Calculated properties

[DFT-PBEsol] Sr2IrO4 [I4/mmm, No. 139] (remark: doubtful): compression modulus = 151 GPa; vs experimental value: Sr2IrO4 (I41/acd): bulk modulus 162 GPa (20 K, synchrotron powder XRD in a diamond anvil cell with helium)
[PBEsol+U+SOC] LaCo2Ge2 [I4/mmm, No. 139]: theoretical energy band gap = 0.00 eV
[DFT-HSE06] Pd2CdAuZn [Cmcm, No. 63]: cell volume per atom = 16.1 Å^3/atom
[PBEsol+DMFT] TiCo5Pt4 [P4/mmm], on the lattice of TiCo5Al4: maximum dynamically screened moment of a d shell in the paramagnetic state = 1.153 μB, maximum equal-time d-shell moment = 1.712 μB, quasiparticle mass renormalisation = 2.332
[DFT-PBEsol] PdCo3GeSi3 [R3, No. 146]: spectral reflectance at 589 nm = 48.18 %, refractive index at a wavelength of 589 nm = 3.358, optical extinction coefficient at a wavelength of 589 nm = 2.632, refractive index at a wavelength of 193 nm = 2.013, optical extinction coefficient at a wavelength of 193 nm = 2.742
[MACE-MPA-0 (machine-learned potential)] NiPd2Fe [P4/mmm, No. 123], +1% biaxial strain in the (001) plane: E_strain = 1.565 meV/atom, mean in-plane stress (negative in compression) = 1.798 GPa
[DFT-r2SCAN] Sc2Ru6C [Fm-3m, No. 225]: spectral reflectance at 589 nm = 61.51 %, refractive index at a wavelength of 589 nm = 3.283, optical extinction coefficient at a wavelength of 589 nm = 3.972, refractive index at a wavelength of 193 nm = 1.425, optical extinction coefficient at a wavelength of 193 nm = 2.213
[DFT-r2SCAN] Pb2Sn3HgTe6 [C2/m, No. 12], -1.6% uniaxial strain along [010]: a = 19.89 Å, b-axis length = 4.446 Å, lattice parameter c = 9.022 Å, D_calc = 7.422 g cm⁻³, average distance from each atom to its closest neighbor = 3.139 Å, minimum distance from Hg to its nearest neighbors = 3.137 Å
[DFT-r2SCAN] Cs2CuAuC4 [P4/mmm, No. 123]: D_calc = 4.108 g cm⁻³, average distance from each atom to its closest neighbor = 1.955 Å, a = 4.793 Å, lattice parameter c = 10.11 Å, mean distance between the cesium site and the 8 closest atoms = 3.447 Å
[rev-vdW-DF2] In2Se3S2 [Cm, No. 8]: cell volume per atom = 25.7 Å^3/atom
[DFT-r2SCAN] TiVO4 [I41md, No. 109]: a = 6.448 Å, lattice parameter c = 5.859 Å, D_calc = 4.439 g cm⁻³
[r2SCAN+rVV10] MoO3-II, -1% biaxial strain in the (001) plane: a = 3.863 Å, b-axis length = 3.649 Å, lattice parameter c = 7.132 Å, D_calc = 4.887 g cm⁻³, average distance from each atom to its closest neighbor = 1.757 Å, minimum distance from Mo to its nearest neighbors = 1.674 Å; vs experimental value: MoO3 (P21/m): a = 3.954, b = 3.687, c = 7.095 Å (on the paper's own axes); unstrained MoO3 (orthorhombic, Pnma): density 4.692 g/cm³